Calculated properties

## CdHg3Bi4As4 [P3m1]
r2SCAN+SOC results
volume: 27.4 Å³/atom

## Ca2ZnAsSb [Cmc21]
LDA results
hole mass (harmonic mean over directions): 0.249 m_e

## double perovskite Sr2AlTaO6 [Fm-3m, No. 225], uniaxial [001] strain of +2.4%
LDA results
remark: without LO-TO splitting
highest zone-center phonon: 874 cm-1

## tetragonal LaLu2In [P4/mmm, No. 123]
HSE06 results
density of states within about 0.2 eV of the Fermi level: 0.770 states/eV per atom
mean Fermi velocity: 3.403 10⁵ m/s

## monoclinic NaLiAu2F8 [C2/m, No. 12], +3.6% equibiaxial strain in (001)
SevenNet-0 (machine-learned potential) results
lowest optical phonon at the zone centre (negative if imaginary): -110.9 cm⁻¹

## cubic MgScCu2 [Fm-3m, No. 225], -1% equibiaxial strain in (111)
LDA results
calculated band gap: 0.00 eV

## tetragonal LaCu2Zn2 [I4/mmm, No. 139]
r2SCAN results
formation energy: -0.24 eV/atom

## 2H-MoTe2, uniaxial [1-100] strain of -0.5%
r2SCAN+rVV10 results
lowest optical phonon at the zone centre (negative if imaginary): 23.69 cm⁻¹
mean lattice thermal conductivity at 300 K: 18.88 W/(m K)
lattice thermal conductivity across the c axis at 300 K: 27.09 W/(m K)
lattice thermal conductivity along the c axis at 300 K: 2.472 W/(m K)
mean lattice thermal conductivity at 300 K with a single isotope of each element: 20.23 W/(m K)
experimental value: unstrained MoTe2 (P63/mmc): thermal conductivity = 2.5 W/(m K) (single crystal, along c, 300 K, TDTR), thermal conductivity = 19 W/(m K) (single crystal, in the basal plane, 300 K, beam-offset TDTR)

## tetragonal RhPt3Zn4 [P4/mmm, No. 123], +3% [100]/[001] shear strain
HSE06 results
density of states within about 0.2 eV of the Fermi level: 0.135 states/eV per atom
energy relative to the unstrained cell: 4.412 meV/atom
shear stress: 3.296 GPa

## Mg2TiAl [P4/mmm]
rSCAN results
volume: 18.2 Å³/atom

## cubic Cr2MoFe [Fm-3m, No. 225], constrained to the V2MoFe lattice
LDA results
remark: doubtful
mean Fermi velocity: 1.796 10⁵ m/s

## bismuthinite (Bi2S3), uniaxial [001] strain of -0.8%
DD-RSH-CAM+SOC results
calculated smallest direct gap: 1.450 eV
experimental value: Bi2S3 (Pnma): smallest direct gap = 1.7 eV (electrodeposited film)